Simulation summary

Crystal, Symmetry, System, Method, Remark, Highest phonon wavenumber at q = 0 (without LO–TO splitting) [1/cm], experimental value
KBeP, P-6m2, -, vdW-DF2, without LO-TO splitting, 565, -
open-framework Si (Si24), Cmcm, +3.38% shear strain between [010] and [001], r2SCAN, without LO-TO splitting, 534, "unstrained Si (diamond, Fd-3m): highest zone-centre phonon 520.2 cm⁻¹ (single crystal, 298 K, Raman scattering)"
monoclinic NbCrSr₂O₆, C2/m, P = 6 GPa, HSE12, not the ground state; without LO-TO splitting, 905, -
tetragonal CaCsP, P4/nmm, P = 2 GPa, PBEsol, without LO-TO splitting, 266, -
orthorhombic SnMg₄Te₅, Immm, -, PBEsol, without LO-TO splitting, 232, -
monoclinic Sn₂Pb₃CdS₆, Pm, P = 3 GPa, PET-OMat-S (machine-learned potential), without LO-TO splitting, 247, -
HgGaBr4, P-1, -, optB88-vdW, without LO-TO splitting, 283, -
trigonal V₂Nb₂TaN₅, P3m1, -, SevenNet-l3i5 (machine-learned potential), without LO-TO splitting, 725, -
RuPt4, I4/m, -, HSE06, without LO-TO splitting, 183, -
tetragonal chromium disilicide (CrSi₂), P4/mmm, -, HSE06, not the ground state; without LO-TO splitting, 506, "CrSi2 (P6422): highest zone-centre phonon 456 cm⁻¹ (single crystal, 295 K, circularly polarised Raman)"
Ti4Zn, I4/mmm, -2.4% biaxial strain in the (100) plane, MACE-MPA-0 (machine-learned potential), without LO-TO splitting, 257, -
2H-tantalum(IV) telluride, -, -, vdW-DF2, without LO-TO splitting, 184, -
orthorhombic Ba₅P₄, Cmce, biaxially strained by +3% in the (001) plane, r2SCAN, without LO-TO splitting, 362, -
monoclinic carborundum (SiC), Cm, P = 3 GPa, PET-OMAD-S (machine-learned potential), without LO-TO splitting, 1075, "SiC (3C (zinc blende), F-43m) at ambient pressure: highest zone-centre phonon 797.5 cm⁻¹ (292 K, FTIR reflectance)"
rhombohedral FeCaF₆, R3̄, -, PBEsol, without LO-TO splitting, 597, -
AuCu2PSe4, I-42m, on the lattice of AgCu2PSe4, r2SCAN, without LO-TO splitting, 348, -
rhombohedral Ga₅InBAs₇, R3m, -3% strain applied along the [0001] axis, r2SCAN, without LO-TO splitting, 650, -
trigonal Au₂LaSrP₂, P3̄m1, -, PBEsol, without LO-TO splitting, 261, -
orthorhombic Ga₂KF₇, Cmmm, -, PBEsol, without LO-TO splitting, 553, -
trigonal Cr₂ZrSiC₄, P3m1, in the TiCr₂SiC₄ lattice, HSE06, without LO-TO splitting, 798, -
monoclinic disilver carbonate (Ag₂CO₃), P2₁/m, P = 12 GPa, PBEsol, without LO-TO splitting, 1564, -
orthorhombic sulfuryl dichloride (SO₂Cl₂), Fdd2, P = 4 GPa, rVV10, without LO-TO splitting, 1337, -
tetragonal GaIn₂Hf, I4̄m2, -, PET-OMat-S (machine-learned potential), without LO-TO splitting, 161, -
HfScCu, I4mm, -, PBEsol, without LO-TO splitting, 196, -